First-principles data

DFT (r2SCAN) predicts that Co1 Ge1 O4 (Cmmm, #65) has a volume per atom of 9 Å3/atom.

DFT (r2SCAN) predicts that vanadium(III) oxyfluoride (P2<sub>1</sub>/c, #14) has a volume per atom of 11 Å3/atom.

DFT (r2SCAN) gives Al1 C4 Rb1 (P6<sub>2</sub>22, #180) a volume per atom of 29 Å3/atom.

optB86b-vdW gives Br1 Ga1 Hg1 I3 (P-1, #2) a volume per atom of 37 Å3/atom.

DFT (r2SCAN) predicts that AlB2-type CaGa<sub>2</sub> (P6/mmm, #191) has a volume per atom of 23 Å3/atom.

DFT (r2SCAN) gives Co2Pt8Si (P4/mmm) a volume per atom of 15 Å3/atom.

r2SCAN+U predicts that Yb2Ni2O7 (Fd-3m) has a volume per atom of 10 Å3/atom.

DFT (PBE) predicts that Ce1 Ir2 (Fd-3m, #227) (spin-restricted) has a volume per atom of 18 Å3/atom.

DFT (r2SCAN) predicts that spinel MgRh2O4 (Fd-3m) has a volume per atom of 11 Å3/atom. Measurements on it find a volume of 11.08 Å³/atom (diffraction).

DFT (r2SCAN) predicts that Co5 Cu2 Li2 O10 (P-3m1, #164) has a volume per atom of 9 Å3/atom.

DFT (PBE) predicts that Sc2HfCo (Cmcm) has a volume per atom of 20 Å3/atom.

DFT (r2SCAN) predicts that La2 Mn1 N3 (Immm, #71) has a volume per atom of 15 Å3/atom.

DFT (PBE) gives MnSO4 (I41/amd) a volume per atom of 12 Å3/atom. As measured, MnSO4 (Cmcm) has a volume of 12.09 Å³/atom (diffraction).

DFT (r2SCAN) gives uranium orthosilicate (I4<sub>1</sub>/amd, #141) a volume per atom of 13 Å3/atom. Experiment gives it a volume of 12.77 Å³/atom (diffraction).

r2SCAN+rVV10 gives monoclinic potassium hexabromotellurate a volume per atom of 33 Å3/atom. When it is measured, the volume is 33.61 Å³/atom (diffraction).

DFT (r2SCAN) predicts that Li2MnO2 (I212121) has a volume per atom of 10 Å3/atom. As measured, Li2MnO2 (P-3m1) has a volume of 9.38 Å³/atom (diffraction).

DFT (r2SCAN) gives Ga2 La1 Pd1 (Cmcm, #63) a volume per atom of 21 Å3/atom.

DFT (r2SCAN) gives Hf1 Os2 (Fd-3m, #227) a volume per atom of 17 Å3/atom.

HSEsol predicts that magnesium polonide (P6<sub>3</sub>mc, #186) has a volume per atom of 36 Å3/atom.

DFT (PBE) predicts that ordered LiBr<sub>0.2</sub>Cl<sub>0.8</sub> (R3m, #160) has a volume per atom of 21 Å3/atom.

r2SCAN+U predicts that MnFeAsO6 (P-421m) has a volume per atom of 10 Å3/atom.

r2SCAN+D4 predicts that Br1 C3 Cl3 S2 (P2<sub>1</sub>/m, #11) has a volume per atom of 25 Å3/atom.

DFT (r2SCAN) gives Tl2CuBeF6 (C2/c) a volume per atom of 16 Å3/atom.

r2SCAN+U gives Bi4 Co1 Na1 O8 (P-1, #2) (spin-restricted) a volume per atom of 15 Å3/atom.